Calculated properties

According to PET-OMat-S (machine-learned potential), niobium pentoxide (space group Pbam, No. 55) has an atomic volume of 18.4 Å³ per atom. Measurements on Nb2O5 (C2/c) find a volume of 11.91 Å³/atom (diffraction).

According to MACE-MPA-0 (machine-learned potential), Ga2NbSc (space group Pmmm, No. 47) has a ΔE_f of -0.42 eV per atom.

At the WC level, Mg3CdS4 (space group P3m1, No. 156) (remark: doubtful: it includes the strain energy of another functional's geometry) shows a ΔE_f of -1.23 eV per atom.

At the PBE+D3(BJ) level, WTaS4 (space group P-6m2, No. 187) (under biaxial strain of +0.5% in the (0001) plane) shows a density of electronic states g(E) within roughly 0.2 eV on either side of the Fermi level of 0.387 states/eV per atom.

At the PBEsol level, manganese distannide (space group I4/mcm, No. 140) (under biaxial strain of -0.75% in the (100) plane) shows a net magnetization of 0.65 μB/atom.

At the PBEsol level, GaInRb2Se4 (space group I-42m, No. 121) shows an atomic volume of 28.6 Å³ per atom.

According to PBEsol, silica (space group Ima2, No. 46) ([100] axis strained uniaxially by -1%) has an a-axis length of 9.764 Å, a cell length b of 8.684 Å, a unit-cell parameter c of 5.156 Å, a density ρ of 1.826 g cm⁻³, an avg. NN distance r_NN of 1.615 Å and a shortest O–neighbor distance in the first coordination shell of 1.609 Å. Measurements on unstrained SiO2 (phase not stated) find a density of 2.65 g/cm³ (crystalline).

According to SevenNet-0 (machine-learned potential), Y211 (space group Immm, No. 71) has an atomic volume of 14.1 Å³ per atom. As measured, BaY2CuO5 (Pnma) has a volume of 13.65 Å³/atom (diffraction).

According to PBE, Al4AsP3 (space group P-43m, No. 215) (under biaxial strain of +0.75% in the (111) plane) has a calculated band gap of 1.27 eV.

According to SevenNet-0 (machine-learned potential), NbTi3Hf2N6 (space group Cm, No. 8) has a ΔE_f of -1.67 eV per atom.

At the PET-OMat-S (machine-learned potential) level, Ni2FeMn (space group Cmmm, No. 65) (under biaxial strain of +2.4% in the (100) plane) shows an E(ε) − E(0) of 11.32 meV per atom and an average in-plane normal stress (+ tensile, − compressive) of 6.404 GPa.

According to PET-OMat-S (machine-learned potential), NiPt2CoFe4 (space group Amm2, No. 38) has an atomic volume of 11.6 Å³ per atom.